First-principles data

[r²SCAN] F6LuNa3 (R3, no. 146): formation energy per atom = -3.53 eV/atom
[r²SCAN] Ge3O8Sn (Immm, no. 71): formation energy per atom = -1.79 eV/atom
[LDA] Hg4CdSe5 (I-4m2): formation energy per atom = -0.25 eV/atom
[r²SCAN] BaLa2S5Zn (I4/mcm, no. 140): formation energy per atom = -2.19 eV/atom
[r²SCAN] AlCuSSe (Cc, no. 9): formation energy per atom = -0.86 eV/atom
[r²SCAN] CdPt8 (I4/mmm, no. 139): formation energy per atom = -0.11 eV/atom
[r²SCAN] CSb3Zr5 (P6_3/mcm, no. 193), non-spin-polarized: formation energy per atom = -0.88 eV/atom
[r²SCAN+D4] Cd2SSe (P3m1, no. 156): formation energy per atom = -0.77 eV/atom
[HSE06] CsErTe3Zn (Cmcm, no. 63): formation energy per atom = -1.29 eV/atom
[r²SCAN] IrLaO4 (P2_1/c, no. 14): formation energy per atom = -1.95 eV/atom
[HSE06] Al15NiO48W8 (P312, no. 149): formation energy per atom = -2.55 eV/atom
[vdW-DF3-opt2] As2TeSe6 (C2/m): formation energy per atom = -0.01 eV/atom
[r²SCAN] CaLaPd4Si4 (P4/mmm, no. 123): formation energy per atom = -0.88 eV/atom
[r²SCAN] BCo2Fe (Pnma, no. 62): formation energy per atom = -0.18 eV/atom
[r²SCAN] Ag3Ga3Mg2 (Pmmm, no. 47): formation energy per atom = -0.09 eV/atom
[r²SCAN] Hf5Ge3 (P63/mcm): formation energy per atom = -0.74 eV/atom
[r²SCAN] GaGe2LaO7 (P2_1/c, no. 14): formation energy per atom = -2.38 eV/atom
[r²SCAN] Ag3AlMg (P4/mmm, no. 123): formation energy per atom = -0.10 eV/atom
[HSE06] O6PaV3 (R3, no. 146): formation energy per atom = -2.98 eV/atom
[r²SCAN] L12 Pt3Zn (Pm-3m): formation energy per atom = -0.36 eV/atom
[HSE06] barium bromate (C2/c, no. 15): formation energy per atom = -0.64 eV/atom; vs experiment: formation enthalpy = -752.7 kJ/mol (compiled standard thermochemical table)
[r²SCAN+rVV10] Bi3CeSe6 (P2_1/m, no. 11): formation energy per atom = -0.88 eV/atom
[r²SCAN] Cu7Pu2 (R-3m, no. 166): formation energy per atom = -0.08 eV/atom
[r²SCAN] Mg2Rh5GeB2 (P4/mbm): formation energy per atom = -0.68 eV/atom